First-principles data

Q: What does DFT-PBEsol give for InGaO3 in R-3?
A: The computed energy band gap is 1.7 eV.
When InGaO3 (β-Ga2O3 type, C2/m) is measured, the band gap is 3.3 eV (approximate).

Task: estimate the BLYP result for the (11-20) surface of ScInO3 in R3c (10.8 Å film).
Answer: computed energy band gap 2.1 eV

Task: estimate the PBE0 result for iron diarsenide (FeAs2) in Pnnm.
Answer: computed energy band gap 2.0 eV
Experiment gives it a band gap of 0.22 eV (298 K).

Q: What does DFT-r2SCAN give for In3Ga3As2Sb4 in Cm?
A: The computed energy band gap is 0.0 eV.

Q: What does r2SCAN+D3(BJ) give for KYS2 (11-20) in R-3m (8.1 Å thick film)?
A: The computed energy band gap is 2.9 eV.
Experimentally, KYS2 (R-3m) has a band gap of 4.01 eV (doped, band edge in photoluminescence excitation).

Q: What does DFT-r2SCAN give for HfTeSe in P3m1?
A: The computed energy band gap is 0.0 eV.

Task: estimate the DFT-r2SCAN result for GaAlNAs (11-20) in R3m (3.6 Å thick film).
Answer: computed energy band gap 2.5 eV

Task: estimate the r2SCAN+rVV10 result for a (110) film of PbSnTe2 (~10 Å slab cut parallel to the {100} planes of the cubic parent structure).
Answer: computed energy band gap 0.3 eV

Q: What does DFT (LDA) give for Cd2HgSTe2 (010) in Imm2 (4.5 Å thick film)?
A: The computed energy band gap is 1.1 eV.

Task: estimate the DFT (LDA) result for CoRu in Cmcm.
Answer: computed energy band gap 0.0 eV

Q: What does DFT-HSE06 give for anatase titanium dioxide (110) (6.7 Å thick film)?
A: The computed energy band gap is 3.6 eV.
In the lab, bulk TiO2 (anatase, I41/amd) shows a band gap of 3.29 eV.

Q: What does GLLB-SC give for HfZrTi2O8 in Pm?
A: The computed energy band gap is 4.9 eV.

Task: estimate the DFT-PBEsol result for N-phase sodium niobate.
Answer: computed energy band gap 2.7 eV
Measurements on NaNbO3 (perovskite, Pbcm) find a band gap of 3.3 eV.

Task: estimate the DFT-PBE result for GeSiCSn (11-20) in R3m (7.5 Å thick film).
Answer: computed energy band gap 0.2 eV

Q: What does HSE06@PBE give for InGaAl2S6 (010) in Cm (7.4 Å thick film)?
A: The computed energy band gap is 1.7 eV.

Task: estimate the DFT-PBE result for ordered Hf0.25Zr0.75N in Pm-3m.
Answer: computed energy band gap 0.0 eV